First-principles data

crystal & space group & case & functional & remark & result & measured \\
\hline
Bi$_2$CN$_2$O$_2$ & No. 164 & -1.2% biaxial strain in the (10-10) plane & HSE06 hybrid DFT & - & lattice parameter c 8.092 Å; theoretical density 7.554 g/cm³; average nearest-neighbor distance 1.812 Å; shortest bond length from N to its first coordination sphere 1.225 Å; longest center-to-vertex distance in the N coordination polyhedron 1.225 Å; out-of-plane strain normal to (10$\bar{1}$0) 1.371 % & - \\
MnRe$_2$O$_8$ & No. 164 & - & r2SCAN+rVV10 & not the ground state; doubtful & lattice parameter c 5.914 Å & c = 6.075 Å (single crystal, 295 K, single-crystal X-ray diffraction) \\
Y$_4$Zn$_3$In & No. 166 & +2% biaxial strain in the (11-20) plane & r2SCAN meta-GGA & - & lattice parameter c 25.61 Å; theoretical density 5.683 g/cm³; average nearest-neighbor distance 3.090 Å; shortest bond length from Zn to its first coordination sphere 3.070 Å; longest center-to-vertex distance in the Zn coordination polyhedron 3.732 Å; out-of-plane strain normal to (11$\bar{2}$0) -1.200 % & - \\
Ta3Ni4 & I4/mmm & +2% uniaxial strain along [100] & r2SCAN meta-GGA & - & lattice parameter c 19.33 Å; theoretical density 13.40 g/cm³; average nearest-neighbor distance 2.583 Å; shortest bond length from Ta to its first coordination sphere 2.582 Å; longest center-to-vertex distance in the Ta coordination polyhedron 3.207 Å; avg. transverse strain ε$_T$ -0.752 % & - \\
epsilon-Ti2N & P42/mnm & -2.4% biaxial strain in the (100) plane & r2SCAN meta-GGA & - & lattice parameter c 2.950 Å; theoretical density 5.067 g/cm³; average nearest-neighbor distance 2.046 Å; shortest bond length from N to its first coordination sphere 2.046 Å; longest center-to-vertex distance in the N coordination polyhedron 2.084 Å; out-of-plane strain normal to (100) 2.552 % & unstrained Ti2N (P42/mnm): density 4.913 g/cm³ (X-ray density); unstrained Ti2N (rutile, P42/mnm): a = 4.945, c = 3.034 Å \\
MnFe2Pt2Ni5 & P4/mmm & -1% uniaxial strain along [100] & DFT (PBEsol) & - & lattice parameter c 17.68 Å; theoretical density 11.96 g/cm³; average nearest-neighbor distance 2.501 Å; shortest bond length from Fe to its first coordination sphere 2.475 Å; longest center-to-vertex distance in the Fe coordination polyhedron 2.596 Å; avg. transverse strain ε$_T$ 0.290 % & - \\
CS$_2$ & No. 64 & -2.4% biaxial strain in the (001) plane & HSE06+D3 & doubtful: two programs disagree under rVV10 & lattice parameter c 9.939 Å & CS2 (Cmce): a = 6.344, b = 5.524, c = 8.997 Å (single crystal, 143 K, single-crystal X-ray diffraction, on the paper's own axes) \\
VB$_3$ & No. 166 & -0.8% uniaxial strain along [1-100] & r2SCAN meta-GGA & - & lattice parameter c 25.01 Å; theoretical density 4.482 g/cm³; average nearest-neighbor distance 1.818 Å; shortest bond length from B to its first coordination sphere 1.685 Å; longest center-to-vertex distance in the B coordination polyhedron 2.148 Å; avg. transverse strain ε$_T$ 0.112 % & - \\